We ran PBEsol on Cu2CdVS2Se2 (space group Fmm2, no. 42) and found that its mean atomic volume is 20.5 Å^3/atom.
Measurements on CuInS2 (I-42d) find a volume of 21.20 Å³/atom (diffraction). We ran PET-OMat-S (machine-learned potential) on CuAu-ordered copper indium disulfide (space group P-4m2, no. 115) and found that its mean atomic volume is 21.7 Å^3/atom.
As measured, CdO (Fm-3m) has a volume of 12.95 Å³/atom (diffraction). We ran rVV10 on rock-salt cadmium monoxide and found that its mean atomic volume is 13.7 Å^3/atom.
When MgSc2In (space group Fm-3m) is calculated with r2SCAN-L, the mean atomic volume is 22.1 Å^3/atom.
When Al3Si (space group Pm-3m, no. 221) is calculated with vdW-DF2, the mean atomic volume is 16.9 Å^3/atom.
We ran r2SCAN+SOC on Y2ScMg (space group P4mm) and found that its mean atomic volume is 28.5 Å^3/atom.
We ran MS-PBEl on TiW (space group Cmmm, no. 65) and found that its mean atomic volume is 15.9 Å^3/atom.
In experiments on unstrained CdSe (P63mc), the volume is 28.05 Å³/atom (diffraction). We ran optB86b-vdW on wurtzite cadmium(II) selenide ((0001) biaxial strain, ε = -1.5%) and found that its mean atomic volume is 28.6 Å^3/atom.
We ran r2SCAN on BaSrSnS4 (space group Ama2, no. 40) and found that its mean atomic volume is 29.0 Å^3/atom.
We ran GFN1-xTB (tight binding) on InGaN2 (space group P-4m2) (at 5 GPa) and found that its mean atomic volume is 14.1 Å^3/atom.
When CdTl4Sb4Te (space group R3m) is calculated with PBEsol, the mean atomic volume is 36.4 Å^3/atom.
We ran rev-vdW-DF2 on N (elemental nitrogen) (space group Immm, no. 71) (at 4.5 gigapascals) and found that its mean atomic volume is 14.2 Å^3/atom.
When FrCs4HBr4 (space group I4/m, no. 87) (uniaxial strain ∥ [100]: -1.5%) is calculated with r2SCAN, the mean atomic volume is 46.5 Å^3/atom.
When CoPt2Fe2 (space group I4mm, no. 107) is calculated with PBEsol, the mean atomic volume is 12.8 Å^3/atom.
We ran LDA on Sn5Si3 (space group Amm2, no. 38) and found that its mean atomic volume is 27.4 Å^3/atom.
When MgZn3Hg2S5Se (space group Cm) is calculated with r2SCAN+rVV10, the mean atomic volume is 22.2 Å^3/atom.
We ran HSE06 on AgGaGe5 (space group P4/mmm) and found that its mean atomic volume is 19.6 Å^3/atom.
We ran r2SCAN+rVV10+SOC on BaSrCd4In2Ga2 (space group Amm2, no. 38) and found that its mean atomic volume is 25.6 Å^3/atom.
When GaAl3N2P2 (space group P3m1) (+1.5% biaxial strain in the (0001) plane) is calculated with HSE06, the mean atomic volume is 15.6 Å^3/atom.
We ran PBEsol on Mn4ZnSSeTe3 (space group Cm) (remark: not the ground state) and found that its mean atomic volume is 26.4 Å^3/atom.
When Cd4Zn3S6Se (space group R3m) (-0.5% biaxial strain in the (0001) plane) is calculated with SevenNet-l3i5 (machine-learned potential), the mean atomic volume is 23.9 Å^3/atom.
We ran PET-OMat-S (machine-learned potential) on VIr2Zn (space group P4/mmm, no. 123) and found that its mean atomic volume is 14.1 Å^3/atom.
We ran PBEsol+D3 on C2H3AgClN (space group P21/m, no. 11) (at 4.5 gigapascals) and found that its mean atomic volume is 10.5 Å^3/atom.
We ran HSEsol+SOC on WCo (space group Pmma, no. 51) and found that its mean atomic volume is 12.4 Å^3/atom.
We ran PBEsol on Cs2PbBr2ClI (space group I4mm, no. 107) and found that its mean atomic volume is 44.2 Å^3/atom.
We ran PBEsol on B8P3As4Sb (space group Pm, no. 6) and found that its mean atomic volume is 13.3 Å^3/atom.
When Sn2GeSi (space group P-4m2) (-1.5% biaxial strain in the (001) plane) is calculated with GFN1-xTB (tight binding), the mean atomic volume is 27.6 Å^3/atom.
In the lab, NbCr2 (Fd-3m) shows a volume of 14.13 Å³/atom (diffraction). We ran SevenNet-0 (machine-learned potential) on C15 NbCr2 and found that its mean atomic volume is 14.1 Å^3/atom.
We ran r2SCAN-L on Pd3Mg (space group R-3m, no. 166) and found that its mean atomic volume is 15.5 Å^3/atom.
When Mg2Hg2ZnS5 (space group R3m) is calculated with r2SCAN+rVV10, the mean atomic volume is 23.1 Å^3/atom.
When unstrained VRh3 (Pm-3m) is measured, the volume is 13.66 Å³/atom (diffraction). When L12 VRh3 (uniaxial strain ∥ [001]: +1.2%) is calculated with SCAN, the mean atomic volume is 13.3 Å^3/atom.
We ran LDA on Sn3GeO8 (space group R-3, no. 148) and found that its mean atomic volume is 10.2 Å^3/atom.